First-principles data

TiTaNbN3 (No. 44), uniaxially strained by -0.5% along [010] by r2SCAN => calculated bandgap 0.00 eV
GaAlN2 (No. 156), P3m1 ordering, 12% unlike pairs by HSE06@PBE => calculated bandgap 3.54 eV
Co3C (No. 62) by LDA => calculated bandgap 0.00 eV
CsCl-type LaHg (Pm-3m), +3% biaxial strain in the (001) plane, other dimensions held by r2SCAN => calculated bandgap 0.00 eV
AuCuGa2O4 (No. 187) by LDA => calculated bandgap 0.25 eV
PdCo (No. 166) by vdW-DF2 => calculated bandgap 0.00 eV; vs measured: Pd0.5Co0.5 (alloy): band gap = 0 eV (metallic, no gap)
Ga2AsCl (No. 31) by HSE06@PBE => calculated bandgap 1.47 eV
Zr2CN (No. 166) by optB88-vdW => calculated bandgap 0.00 eV
SnO2 (No. 180) by HSE06@PBE => calculated bandgap 3.46 eV; vs measured: SnO2 (P42/mnm): band gap = 3.6 eV (n-type)
B1 ScSe, uniaxially strained by +0.8% along [111] by WC => calculated bandgap 0.00 eV
Mo2SSe3 (No. 10), under +3% shear between [010] and [001] by r2SCAN+D3(BJ) => calculated bandgap 0.90 eV
WMoTe4 (P-6m2), +3% biaxial strain in the (0001) plane, other dimensions held by PBEsol => calculated bandgap 0.51 eV
Ga4Al2P3As3 (Cm), +1% uniaxial strain along [010] by PBE+D3(BJ) => calculated bandgap 0.97 eV
CdPtF6 (No. 148), with the lattice vectors of ZnPtF6 by HSEsol => calculated bandgap 4.38 eV
GaAl2BP4 (No. 6), under biaxial strain of -2% in the (001) plane by HSE06@PBE => calculated bandgap 1.55 eV
Ga2AlN3 (Imm2) by SCAN => calculated bandgap 2.81 eV; vs measured: Ga2AlN3 (alloy, P63mc): band gap = 4.09 eV (film, photoluminescence peak)
ZrO2 (Pa-3), at 8 GPa by r2SCAN => calculated bandgap 3.86 eV; vs measured: ZrO2 (phase not stated) at ambient pressure: band gap = 5.8 eV
TiPt2CoSi4 (No. 6) by LAK => calculated bandgap 0.00 eV
In3SbP2 (No. 119), under biaxial strain of -1% in the (110) plane by LDA+SOC => calculated bandgap 0.00 eV
CuPt-ordered GaAlAs2 (No. 160), uniaxially strained by +1.2% along [0001] by PBE0@PBE => calculated bandgap 2.21 eV
Ge5SiN8 (I-4) by HSE06@PBE => calculated bandgap 3.41 eV
Pb2NbZrO6 (No. 123), under biaxial strain of -1% in the (001) plane by PBE => calculated bandgap 0.00 eV
NbW2Ta (P2/m), -0.8% biaxial strain in the (001) plane by MS2 => calculated bandgap 0.00 eV
SnZnTe2, two-dimensional crystal, under an in-plane biaxial strain of +1.5% by PBEsol => calculated bandgap 1.06 eV